Simulation summary

- Zn2TaN3 (space group Cmc21), (100) surface, 4.9 Å film: PBEsol calculated E_g (direct) 2.401 eV
- trigonal CsLiTeCl₆(112̄0) surface (space group P312), t_film = 9.9 Å: HSE06 calculated E_g (direct) 2.500 eV
- monoclinic double perovskite Sr₂ScNbO₆(010) surface, t_film = 11.4 Å: HSE03 calculated E_g (direct) 4.225 eV
- trigonal CsSrBiBr₆(112̄0) surface (space group P312), t_film = 15.3 Å: HSE06 calculated E_g (direct) 3.930 eV
- TlI3 (space group Pnma), (001) surface, 14.4 Å film: HSE06 calculated E_g (direct) 2.742 eV
- orthorhombic GeO (space group Pmn2₁), two-dimensional (2D) nanosheet, 4-layer slab: HSE06 calculated E_g (direct) 2.556 eV
- orthorhombic In₃Al₂N₂P₃(100) surface (space group Imm2), t_film = 3.8 Å: HSE12s calculated E_g (direct) 1.674 eV
- monoclinic ordered MoSe₀.₅Te₁.₅ (space group Cm): HISS calculated E_g (direct) 1.457 eV, directionally averaged hole effective mass (harmonic mean) 1.117 m_0
- monoclinic ordered Hf₀.₅Zr₀.₂₅Ti₀.₂₅Se₂ (space group P2), two-dimensional (2D) nanosheet, number of layers: 1: rev-vdW-DF2 calculated E_g (direct) 0.253 eV
- orthorhombic CsNa₂H₂F(010) surface (space group Immm), t_film = 11.5 Å: HISS+SOC calculated E_g (direct) 4.197 eV
- In3AlN2As2 (space group Cm), (010) surface, 9.1 Å film: r²SCAN+rVV10 calculated E_g (direct) 0.163 eV
- monoclinic Rb₂ZrCl₄Br₂(010) surface (space group C2/m), t_film = 10.9 Å: optPBE-vdW calculated E_g (direct) 3.278 eV; vs expt.: bulk Rb2ZrCl4Br2 (alloy, Fm-3m): optical gap = 3.78 eV (optical band gap)
- Zn2GaNO2 (space group Cmc21): HISS calculated E_g (direct) 3.448 eV, directionally averaged hole effective mass (harmonic mean) 0.714 m_0
- monoclinic InGa₂BAs₄(010) surface (space group Cm), t_film = 9.8 Å: HSE06 calculated E_g (direct) 1.459 eV
- orthorhombic ordered SnS₀.₅Se₁.₅ (space group Pmn2₁), two-dimensional (2D) nanosheet, number of layers: 1: PBEsol+D3 calculated E_g (direct) 0.957 eV
- Rb₃Bi, (110) surface slab, around 10 Å in thickness: r2SCAN calculated E_g (direct) 0.241 eV